Computed values

rhombohedral CoNi (space group No. 166), (10-10) slab, slab thickness = 5.6 Å by DFT-PBEsol => density of states within about 0.2 eV of the Fermi level 1.412 states/eV per atom, spin polarisation near the Fermi level -78.47 %, largest spin moment on one atom 1.844 μB
LiCl (space group P63mc), (11-20) surface, 11.8 Å film by DFT-PBE => calculated band gap 5.87 eV; vs measured: bulk LiCl (Fm-3m): band gap = 9.4 eV
t-LaVO4 by DFT-PBEsol => calculated band gap 3.00 eV; vs measured: LaVO4 (monoclinic monazite, P21/c): band gap = 3.5 eV (powder)
tetragonal BaIr2P2 (space group No. 139), neutral iridium antisite on the phosphorus site (IrP), pure-element reservoirs, 25-atom supercell by DFT-PBEsol => defect formation energy 1.62 eV
tetragonal ordered KCl0.5Br0.5 (space group No. 123), (110) slab, slab thickness = 6.6 Å by PET-OMat-S (machine-learned potential) => surface energy 0.10 J/m2
LiAlO2 (space group P41212), (001) surface, 11.0 Å film by PBEsol+D3 => electron affinity 2.53 eV
matlockite-type BaFCl (space group No. 129), neutral vacant barium site (VBa), 24-atom simulation cell by DFT-PBEsol => mean outward shift of the defect site's first shell of neighbours 0.229 Å, largest shift of a host atom 0.230 Å
orthorhombic TiVSi4 (space group No. 38), (010) slab, slab thickness = 3.5 Å by DFT-PBE => work function 4.55 eV
r-BN (space group No. 160) by LDA (VWN) => hole mass (harmonic mean over directions) 0.900 m_e
rock-salt YN (space group Fm-3m), Ti substituting for Y, 1 in 16 by PET-OMAD-S+D3(BJ) (machine-learned potential) => substitution energy 0.81 eV
tetragonal Al3Sn (space group No. 139), (100) slab, slab thickness = 4.3 Å by DFT-PBE => work function 4.13 eV
rhombohedral InGaAsSb (space group No. 160), (11-20) slab, slab thickness = 6.4 Å by WC => ionization energy 4.71 eV
B2Al3P4As (space group R3m) by DFT-r2SCAN => calculated widest gap near the Fermi level 0.811 eV, calculated gap between filled and empty levels 0.811 eV
monoclinic Ag3In2BiO6 (space group No. 12), (010) slab, slab thickness = 5.1 Å by PBEsol0 => calculated band gap 2.78 eV
rhombohedral NaNCO (space group No. 160) by DFT-r2SCAN => volume 13.8 Å³/atom; vs measured: volume = 13.93 Å³/atom (diffraction)
P, germanium substitutional (GeP) in a sheet, 1 out of 32 by DFT (LDA) => ionization energy 5.82 eV